DFT results

Q: What does HSE06 give for the (001) surface of AlN (Fm-3m) (10.1 Å film)?
A: The ionization energy is 5.58 eV.
As measured, AlN (P63mc) has an ionisation energy of 9.5 eV (air-exposed epitaxial film, unchanged after sputter and anneal, synchrotron ARUPS).

Task: estimate the PBEsol result for the (0 0 1) surface plane of anticotunnite sodium sulphide (12.5 Å thick film).
Answer: ionization energy 3.92 eV

Task: estimate the LDA result for the (0 1 0) surface plane of ordered LiTa0.5Nb0.5O3 (Amm2) (13.1 Å thick film).
Answer: ionization energy 8.00 eV

Task: estimate the r²SCAN result for an ultrathin sheet of ordered W0.5Mo0.5Se1.5Te0.5 (remark: doubtful).
Answer: ionization energy 5.49 eV

Q: What does r²SCAN give for the (11-20) surface plane of Li4CdP2 (R-3m) (8.7 Å thick film)?
A: The ionization energy is 4.39 eV.

Task: estimate the PBE result for the (110) surface of zinc-blende CdSe (F-43m) (10.8 Å film).
Answer: ionization energy 5.71 eV
Experiment gives CdSe (wurtzite, P63mc) an ionisation energy of 6.62 eV ((110) face, photothreshold).

Q: What does PBE give for a neutral Te vacancy (next to 3 Sb) in a sheet of BiSbSeTe2 (35 atoms/cell)?
A: The ionization energy is 4.68 eV.

Task: estimate the PBE result for the (1 1 0) surface plane of zinc-blende gallium arsenide (6.1 Å thick film).
Answer: ionization energy 5.00 eV
In the lab, the (110) surface of GaAs (F-43m) shows an ionisation energy of 5.56 eV ((110) face).

Q: What does r²SCAN give for the (1 0 0) surface plane of ordered MgSe0.4Te0.6 (C2/m) (4.6 Å thick film)?
A: The ionization energy is 5.58 eV.

Task: estimate the HSE06 result for the (001) surface of KSbO2 (C2/c) (11.5 Å film).
Answer: ionization energy 5.16 eV

Q: What does r²SCAN give for the (001) surface of Cd2P3I (C2/c) (11.1 Å film) (remark: doubtful: a missing or small moment may come from starting with too little spin, or none)?
A: The ionization energy is 5.10 eV.

Task: estimate the PBEsol result for the (1 1 0) surface plane of zinc-blende cadmium telluride (6.9 Å thick film).
Answer: ionization energy 5.26 eV
When it is measured, the ionisation energy is 5.8 eV ((110) face).

Task: estimate the LDA result for the (0 1 0) surface plane of ordered GeS0.5Te0.5 (Cm) (8.0 Å thick film).
Answer: ionization energy 4.97 eV

Task: estimate the AM05 result for the (1 1 0) surface plane of alpha-germanium (4.1 Å thick hydrogen-passivated film).
Answer: ionization energy 4.84 eV

Task: estimate the PBE result for a (110)-oriented film of indium antimonide (approximately 9 Å thick, with Bi on the outermost Sb sites).
Answer: ionization energy 4.17 eV

Task: estimate the PBE result for the (0 1 0) surface plane of ordered Hf0.5Zr0.5O2 (Pmmn) (8.9 Å thick film).
Answer: ionization energy 5.06 eV